Compound; Symmetry; System; Functional; Remark; Result; experiment
Ti4Ru; R-3m; (10-10) surface, 8.9 Å film; r²SCAN; -; E_vac − EF 3.4 eV; -
YMnCo4; F-43m; neutral Mn-on-Y antisite, 24-atom cell; PBEsol+DMFT; -; "largest persistent d-electron local moment in the paramagnet 3.870 Bohr magnetons; largest unscreened (instantaneous) d-shell local moment 3.969 Bohr magnetons"; -
delafossite YCuO2; R-3m, No. 166; -; vdW-DF3-opt1; -; "theoretical width of the largest electronic gap close to EF 2.684 eV; theoretical gap between the highest occupied and lowest unoccupied levels 2.684 eV"; YCuO2 (phase not stated): optical gap = 3.5 eV
HfMo11Ge4; Cc, No. 9; far pair; HSE12; -; DOS within ~0.4 eV of EF 0.362 states/eV per atom; -
Pb3S2Br2 (110); C2/m, No. 12; 8.0 Å film; GGA-PBEsol; -; theoretical smallest direct gap 2.043 eV; -
Cs3Bi2Br9; P-3m1; Cl substituting for Br (next to 1 Bi), 1 in 18; HSEsol; doubtful: the cells may differ in a second way, such as a distortion that only some of them made, so their differences needn't come from the stated change; "theoretical width of the largest electronic gap close to EF 3.300 eV; theoretical gap between the highest occupied and lowest unoccupied levels 3.300 eV"; undoped Cs3Bi2Br9 (P-3m1): optical gap = 2.66 eV (powder, diffuse reflectance)
Cd3ZnTe4; Pmc21; neutral Cu interstitial, 32-atom cell, from the pure elements; HSE06; doubtful: it includes the strain energy of another functional's geometry; energy of formation 2.1 eV; -
Sc4Ga2Ge3O15; Cc, No. 9; -; r²SCAN; -; "Voigt–Reuss–Hill shear modulus 66.83 GPa; modulus of elasticity (Hill average) 175.7 GPa; alloy formation enthalpy from the C2/c parent compounds Sc2GeO5 and Ga2GeO5 16.25 meV/atom; polycrystalline Poisson's ratio ν (Hill average) 0.314; polycrystalline longitudinal elastic wave velocity vl 7.464 km s⁻¹; S-wave velocity of the polycrystalline material 3.883 km s⁻¹"; -
ScPt3Al2 (10-10); P63/mmc, No. 194; 3.7 Å film; HSE12s; doubtful: it includes the strain energy of another functional's geometry; specific surface energy 2.0 J/m2; -
CASN; P21, No. 4; neutral missing Si atom (v(Si)), 36-atom cell, from the pure elements; r²SCAN; -; energy of formation 11.6 eV; -
Cd2HgSe3; R3, No. 146; neutral missing Cd atom (v(Cd)) (site 2 of 2), 24-atom cell; r²SCAN; doubtful: the moment doesn't fit the electron count, so bands are partly filled on this k-mesh; "total spin moment ms of the cell 1.269 Bohr magnetons; maximum local spin moment 0.172 Bohr magnetons"; -
Sr2Ag2Zn; C2/m; -; HSE06; -; "DOS within ~0.4 eV of EF 0.477 states/eV per atom; Voigt–Reuss–Hill shear modulus 14.59 GPa; modulus of elasticity (Hill average) 38.04 GPa; polycrystalline Poisson's ratio ν (Hill average) 0.303; polycrystalline longitudinal elastic wave velocity vl 3.100 km s⁻¹; S-wave velocity of the polycrystalline material 1.647 km s⁻¹"; -
Hf2TiV2S10; P-3m1, No. 164; -; rVV10; -; "DOS within ~0.4 eV of EF 0.400 states/eV per atom; spin polarisation in the vicinity of the Fermi level 66.99 %; maximum local spin moment 1.105 Bohr magnetons"; -
ordered Sn1.5Ge0.5SiN4; R3m, No. 160; neutral antisite Si on the N sublattice (Si(N)) (next to 1 Ge), 28-atom cell; r²SCAN; doubtful; "total spin moment ms of the cell 0.250 Bohr magnetons; maximum local spin moment 0.034 Bohr magnetons"; -
Cu2ZnAlSe4; I-42m, No. 121; -; HISS; -; DOS within ~0.4 eV of EF 0.393 states/eV per atom; -
Cu2SiSe3; Imm2, No. 44; Cl atom occupying a Se lattice site (Cl(Se)) (next to 3 Cu and 1 Si), 1 in 15; HSE06; -; DOS within ~0.4 eV of EF 0.086 states/eV per atom; -
ScTiCu4Al2 (110); I41/amd, No. 141; 10.7 Å film; HSE06; -; E_vac − EF 4.2 eV; -
Sc3ZnAl2 (110); P4/mmm, No. 123; 4.6 Å film; r²SCAN; doubtful: the cells may differ in a second way, such as a distortion that only some of them made, so their differences needn't come from the stated change; E_vac − EF 3.4 eV; -
hexagonal triuranium octaoxide; -; Hf atom occupying a U lattice site (Hf(U)), 16.7% Hf; GGA-PBEsol; -; "total spin moment ms of the cell 2 Bohr magnetons; maximum local spin moment 0.395 Bohr magnetons"; -
LaAuBi; P63/mmc; Ag substituting for Au, 1 in 12; GGA-PBEsol; -; theoretical gap between the highest occupied and lowest unoccupied levels 0.000 eV; -
Pd2Ni6N; Fm-3m; (111) surface, 4.2 Å film; r²SCAN; -; specific surface energy 1.9 J/m2; -
ordered Mg0.5Zn0.5S0.5Se0.5 (10-10); P63mc, No. 186; 10.4 Å film; HSE06; -; ionization potential (IP) 6.3 eV; -
Cu2P; -; (111) film, about 12 Å thick, with Ir for the outermost Cu; HISS+SOC; -; E_vac − EF 5.3 eV; -
ordered GaAs0.25Sb0.75; P-4m2, No. 115; -; PBEsol+D3(BJ); -; theoretical gap between the highest occupied and lowest unoccupied levels 0.000 eV; -
Sc4Ga2O; -; (100)-oriented film, about 8 Å thick (on the ordered crystal's own axes), with Y for the outermost Sc; GGA-PBEsol; -; "mean nearest-neighbour distance 2.408 Å; thickness t measured between outermost atomic centres 7.176 Å; minimum distance d_min from a substitution site to any atom in the rest of the slab 2.144 Å"; -
Ta7Mo (100); I4/mmm, No. 139; 11.5 Å film; r2SCAN+rVV10; -; specific surface energy 2.9 J/m2; -
VAl12 (001); Im-3, No. 204; 3.8 Å film; PBEsol+DMFT; -; theoretical band gap 0.0 eV; -
Cu2CdGeTe4; I-42m; Zn substituting for Cu, 1 in 8; GGA-PBEsol; -; energy of substitution -0.2 eV; -
MgHgZn4Te6; Cm, No. 8; neutral Cu in an interstitial position (Cu(i)), 36-atom cell; r²SCAN; -; "theoretical width of the largest electronic gap close to EF 1.040 eV; theoretical gap between the highest occupied and lowest unoccupied levels 0.000 eV"; -
CdAlCl4; P-1, No. 2; -; rev-vdW-DF2; doubtful; hole conductivity effective mass (directional harmonic mean) 2.457 m0; -
Na2PtSe2 (100); Cmc21, No. 36; 7.4 Å film; rev-vdW-DF2; -; ionization potential (IP) 4.2 eV; -
WMoSSe3; -; neutral Se vacancy (site 2 of 3) in a sheet, 36-atom cell; HISS; doubtful; conduction band minimum below the vacuum level 4.4 eV; -